The (11-20) surface of Cu4Al3 (R-3m) (5.4 Å film) was studied in r²SCAN, where its D(E) averaged from about 0.2 eV below to about 0.2 eV above E_F equals 0.394 states/eV per atom.

Within GGA-PBE, the MoSiC2 (11-20) surface (R3m, #160) (6.2 Å thick film) is found to have a surface formation energy of 1.84 J m-2.

Cd5Hg2ZnSe8 (cadmium mercury zinc selenide) (Cm, #8) was studied in GGA-PBEsol, where its G_Hill equals 15.41 GPa, its isotropic Young's modulus in the Voigt–Reuss–Hill (VRH) scheme equals 42.11 GPa and its Poisson's ratio (Voigt–Reuss–Hill average) equals 0.367.

A (010) slab of Cd3Zn2S5 (cadmium zinc sulfide) (Cm, #8) (4.0 Å thick film) was studied in GGA-PBEsol, where its average nearest-neighbour interatomic distance equals 2.325 Å, its slab thickness d between the centres of the outermost atoms equals 2.904 Å and its shortest interatomic contact equals 2.236 Å.

Within r²SCAN, substitutional Mn on the Os site (Mn_Os) in omeiite (OsAs2) (Pnnm, #58) (+0.5% biaxial strain in the (010) plane, 1/8 doping) is found to have a net spin magnetic moment per cell of 2.902 Bohr magnetons and a maximum local spin moment of 2.890 Bohr magnetons.

Within PET-OMat-S (machine-learned potential), HfTiSbP (P6_3mc, #186) is found to have a G_Hill of 68.10 GPa, an isotropic Young's modulus in the Voigt–Reuss–Hill (VRH) scheme of 170.7 GPa, an elastic constant C11 of 177.0 GPa, an elastic constant C12 of 70.98 GPa, an elastic constant C13 of 88.00 GPa and an elastic constant C33 of 195.1 GPa.

Sc2TaNbO8 (C2) was studied in WC, where its theoretical E_g equals 3.31 eV.

Within SevenNet-0 (machine-learned potential), a neutral Mg vacancy (V_Mg) in MgCdF4 (magnesium cadmium fluoride) (Cmmm, #65) (in-plane biaxial strain of +1.5%, (010)-oriented ({110} in the tetragonal setting), supercell size 24 atoms, elemental reference states) is found to have an E_form of 11.54 eV.

Within PET-MAD-S 1.6 (machine-learned potential), a neutral Pd vacancy (V_Pd) in PtPdGe2 (platinum palladium germanide) (Pmn2_1, #31) (pure-element reservoirs, 32-atom supercell) is found to have an E_form of 1.37 eV.

Within r²SCAN+D3(BJ), BiSbTe3 (C2/m) is found to have a theoretical E_g of 0.43 eV.

Within GGA-PBE, a neutral Cs interstitial in double perovskite Cs2AgSbCl6 (Fm-3m) (30-atom cell, from the pure elements) is found to have an E_form of 0.14 eV.

Within HSE, a two-dimensional crystal of InS (indium sulfide) is found to have a CBM depth below vacuum of 4.29 eV.

Within GGA-PBEsol, a neutral Ga vacancy (site 3 of 7) in InGa7As8 (P1) (32-atom cell, from the pure elements) is found to have an E_form of 3.02 eV.

Within SevenNet-l3i5+D3(BJ) (machine-learned potential), SiGeO4 (Cmmm, #65) is found to have a G_Hill of 157.2 GPa and an isotropic Young's modulus in the Voigt–Reuss–Hill (VRH) scheme of 392.1 GPa.

Within DFT-LDA, Y2ScAl3N6 (C2/m) is found to have a direction-averaged hole mass m_h (harmonic mean) of 0.471 m₀.

Within r²SCAN, a two-dimensional crystal of NbSe2 (niobium selenide) (P6_3/mmc, #194) (2-layer stack) is found to have a D(E) averaged from about 0.2 eV below to about 0.2 eV above E_F of 0.831 states/eV per atom.

In experiments on bulk MgO (magnesia, Fm-3m), the band gap is 7.8 eV. Within GGA-PBEsol, the wurtzite MgO (10-10) surface (5.7 Å thick film) is found to have a theoretical E_g of 2.98 eV.

Within rev-vdW-DF2, a sheet of HfZrN2Cl2 (C2/m) (2 layers) is found to have a conduction-band effective mass of 0.61 m₀.

Within HSE06@PBE, the CsNa2BO3 (100) surface (Pmmn, #59) (5.9 Å thick film) is found to have a CBM depth below vacuum of 0.93 eV.

A (010) slab of Ta-W compound TaW (P2/m, #10) (6.8 Å thick film) was studied in GGA-PBEsol, where its D(E) averaged from about 0.2 eV below to about 0.2 eV above E_F equals 0.927 states/eV per atom.

Within r²SCAN, SnPbGe2Si20 (P1, #1) (remark: doubtful: it includes the strain energy of another functional's geometry) is found to have an enthalpy of mixing ΔH_mix from the Cm end members SnGeSi10 and PbGeSi10 of -0.023 meV atom⁻¹.

When Sn (I41/amd) is measured, the work function is 4.42 eV. the Sn (111) surface (Fm-3m, #225) (5.6 Å thick film) was studied in GGA-PBEsol, where its WF equals 4.05 eV.

Ga3PAsSb (P3m1) was studied in PET-MAD-S 1.6+D3(BJ) (machine-learned potential), where its G_Hill equals 38.71 GPa, its isotropic Young's modulus in the Voigt–Reuss–Hill (VRH) scheme equals 96.61 GPa, its elastic constant C11 equals 118.7 GPa, its elastic constant C12 equals 37.42 GPa, its elastic constant C13 equals 31.39 GPa and its elastic constant C33 equals 137.8 GPa.

Within GGA-PBEsol, substitutional Pb on the vanadium site (Pb_V) in MgVCrO4 (magnesium vanadium chromium oxide) (Imma, #74) (1 out of 4) is found to have a lattice constant a of 6.074 Å, a lattice parameter b of 5.972 Å, a c-axis lattice parameter of 8.367 Å, an average distance from the dopant site to its 6 nearest neighbors of 2.329 Å and a change in cell volume per atom of 5.595 %.